First-principles data

crystal  space group  functional  volume [Å³ per atom]  experiment
wurtzite-stannite Cu₂HgGeS₄  Pmn2₁  DFT (r2SCAN)  19.9  Cu2HgGeS4 (I-42m): volume 19.84 Å³/atom (diffraction)
PbNbS₂  P6₃/mmc  DFT (r2SCAN)  22.0  -
ZnBeO₂  Pna2₁  DFT (r2SCAN)  9.0  -
Nb₂VSiN  Cmcm  DFT (r2SCAN)  13.3  -
Sr2AlNbO6  P-3m1  DFT (r2SCAN)  12.2  -
ZrFe₂Si₂  I4/mmm  DFT (r2SCAN)  14.3  -
MgCu2-type ThRu₂  -  DFT (r2SCAN)  18.6  volume 18.67 Å³/atom (diffraction)
CsZnCl₃  P6₃/mmc  r2SCAN+rVV10  26.6  -
Ba₂YInSe₅  Cmc2₁  r2SCAN+rVV10  29.8  volume 29.37 Å³/atom (153 K, diffraction)
CsPd5Pb3  P4/mmm  DFT (r2SCAN)  24.2  -
Ga2Al2SeS5  Cm  optB86b-vdW  19.4  -
BaThPt2  Pmmn  DFT (r2SCAN)  27.4  -
CsCu2Br3  Cmcm  r2SCAN+rVV10  27.9  volume 29.52 Å³/atom (diffraction)
YOs₂Si₂  I4/mmm  r2SCAN+rVV10  16.6  -
MgSiO₃  P1̄  DFT (r2SCAN)  10.8  MgSiO3 (Pbca): volume 10.39 Å³/atom (diffraction)
GdMn₂Ge₂  I4/mmm  DFT (r2SCAN)  18.4  -
ScGeSbO₆  P321  DFT (r2SCAN)  10.7  -
Sn(SO3)(SO4)  P3  DFT (r2SCAN)  14.3  -
Ba₃Pt₂  R3̄  DFT (r2SCAN)  33.9  -
ordered LiBr₀.₂₅Cl₀.₇₅  P4̄3m  DFT (r2SCAN)  21.6  -
Pt₄TlAs₄P₂  C2/c  DFT (r2SCAN)  18.8  -
In2Ti2O7  Fd-3m  DFT (r2SCAN)  11.2  -
NaSbCl2F4  P-1  r2SCAN+rVV10  19.9  -
NbO₂I  Pnma  r2SCAN+rVV10  19.3  -
TaMoAs₂S₄  P2/m  DFT (r2SCAN)  20.9  -
BaReOsP₂  P4/nmm  DFT (PBE)  20.5  -
U₂V₂O₁₁  C2/m  r2SCAN+rVV10  12.6  U2V2O11 (P21/c): volume 15.70 Å³/atom (diffraction)
CaMo₂P₂  I4/mmm  DFT (PBE)  17.5  -
L12 LaPd₃  -  DFT (PBE)  18.9  volume 18.98 Å³/atom (diffraction)
PtPb₃  Cmcm  DFT (r2SCAN)  26.9  -
L21 Ni₂TiGa  -  DFT (r2SCAN)  12.4  volume 12.71 Å³/atom (diffraction)
CaPbGe₂Cl₁₄  P3̄1c  vdW-DF-cx  33.0  -